- ZrSiO4 (I41/amd): PBEsol0 calculated Eg 7.27 eV [observed: band gap = 6.5 eV (body-centred tetragonal, approximate experimental value)]
- Sn3PtTe8(10-10) surface (#164), 11.1 Å film: PBE average distance from each atom to its closest neighbor 2.875 Å, slab thickness d between the centres of the outermost atoms 10.90 Å, shortest nearest-neighbor distance 2.699 Å
- ZnSiN2 (R3m), C substituting for N (next to 3 Si and 1 Zn), 1 in 14: PBEsol unit-cell edge length a 3.050 Å, lattice constant c 15.54 Å, average nearest-neighbor distance at the 4-coordinate dopant site 1.903 Å, change in average atomic volume 0.061 %
- ordered Sn0.375Si0.625 (#160), In on the Sn site (In_{Sn}) (site 1 of 3), 1 in 12: r²SCAN substitution energy 0.44 eV
- cubic Ti2C: PBEsol calculated Eg 0.00 eV
- perovskite KMgF3, neutral interstitial O (O_{i}), 40-atom cell: PW91 calculated largest Eg near the Fermi energy 3.492 eV, calculated gap between the highest occupied and lowest unoccupied levels 3.492 eV
- NbW2MoSe8 (#25): PBE+D3(BJ) N(E) within ~0.4 eV of EF 0.264 states/eV per atom
- TiMoAg2Al4 (#123), Ta on the Mo site (Ta_{Mo}), 1 in 4: MACE-MPA-0 (machine-learned potential) substitution energy 0.50 eV
- Ag, (001)-oriented film, about 10 Å thick, with Au for the outermost Ag: RPBE N(E) within ~0.2 eV of EF 0.277 states/eV per atom
- AlN(10-10) surface, 5.4 Å film: TPSS (remark: doubtful: it includes the strain energy of another functional's geometry) E_surf 2.11 J m⁻²
- KI(001) surface (#225), 17.5 Å film: HSE06@PBE E_vac − E_CBM 1.43 eV [observed: KI (Fm-3m): electron affinity = 1.1 eV]
- KAlMo2O8(10-10) surface (#164), 9.7 Å film: r²SCAN (remark: doubtful: it includes the strain energy of another functional's geometry) E_surf 2.14 J m⁻²
- cubic perovskite PbSnO3, neutral Pb vacancy (V_{Pb}), 40-atom cell: PBEsol calculated largest Eg near the Fermi energy 1.505 eV, calculated gap between the highest occupied and lowest unoccupied levels 0.000 eV [observed: undoped PbSnO3 (Fd-3m): band gap = 2.8 eV (powder, UV-vis diffuse reflectance)]
- Al8Se5S3 (Pm), Sn substituting for Al (site 7 of 8), 1 in 16: r2SCAN+rVV10 (remark: doubtful: it includes the strain energy of another functional's geometry) substitution energy 1.81 eV
- SnS2(001) surface (#227), 5.3 Å film: PBE0@PBE IP 7.05 eV [observed: SnS2 (2H polytype, hexagonal layered, P-3m1): ionisation energy = 6.44 eV (single crystal, (001) face, 300 K, XPS valence band and secondary electron cut-off)]
- Co2Pd(110) surface (#139), 3.7 Å film: PBEsol average distance from each atom to its closest neighbor 2.333 Å, slab thickness d between the centres of the outermost atoms 2.027 Å, shortest nearest-neighbor distance 2.237 Å
- ScN, (110)-oriented film, about 10 Å thick, with Ti for the outermost Sc: LDA workfunction 3.96 eV
- marcasite FeTe2(001) surface (#58), 7.8 Å film: PBEsol (remark: doubtful) workfunction 4.78 eV
- Sc2Pt3Si2, (010)-oriented film, about 13 Å thick, with Hf for the outermost Sc: LDA workfunction 4.41 eV
- B31 NiSi: PBEsol E_f -0.59 eV/atom [observed: formation enthalpy = -86.3 kJ/mol, or -0.447 eV/atom]
- HfNb3C4 (#166), neutral interstitial C (C_{i}), 32-atom cell: PBEsol N(E) within ~0.4 eV of EF 0.310 states/eV per atom
- W3Ni (#221): PBEsol volume per atom 14.4 Å³/atom
- In3PAsSb(010) surface (#44), 6.5 Å film: PW91 E_vac − E_CBM 4.56 eV
- Sr2GaSbO6 (P4/mbm): PW91 calculated largest Eg near the Fermi energy 0.743 eV, calculated gap between the highest occupied and lowest unoccupied levels 0.743 eV [observed: Sr2GaSbO6 (B-site ordered tetragonal double perovskite, I4/m): band gap = 3.83 eV (powder, 300 K, diffuse reflectance)]
- YNbSi4 (#38), neutral Y vacancy (V_{Y}), 30-atom cell, from the pure elements: PET-MAD-S 1.6 (machine-learned potential) formation energy 3.81 eV
- Co2Pd3PtNi2 (#38): EAM (force field) shear sound speed (polycrystalline) 2.214 km/s, Debye temperature ΘD from the average sound velocity 315.5 K
- CaIn2Si2 (#99), Mg on the In site (Mg_{In}), 12.5% Mg: PBEsol (remark: doubtful) N(E) within ~0.4 eV of EF 0.230 states/eV per atom
- Ta2Se3S2 (#12): LDA (remark: doubtful: it includes the strain energy of another functional's geometry) mixing energy relative to Ta2S5 and Ta2Se5 in the C2/m structure 15.94 meV atom⁻¹
- ordered W0.6Mo0.4(010) surface (#69), 4.4 Å film: LDA (remark: doubtful: it includes the strain energy of another functional's geometry) E_surf 3.52 J m⁻²
- Co3Pt2Cu3 (P4mm): MACE-MPA-0 (machine-learned potential) G_VRH 76.47 GPa, VRH Young's modulus 199.5 GPa, elastic modulus C11 235.3 GPa, elastic modulus C12 141.3 GPa, elastic modulus C13 135.4 GPa, elastic modulus C33 235.6 GPa
- Fe2ScIn3S8 (R-3m): PBEsol N(E) within ~0.4 eV of EF 0.408 states/eV per atom, spin polarisation near the Fermi level -97.21 %, maximum atom-resolved spin moment 3.262 Bohr magnetons
- Al3GaAs3Sb (#6): r²SCAN E_f -0.48 eV/atom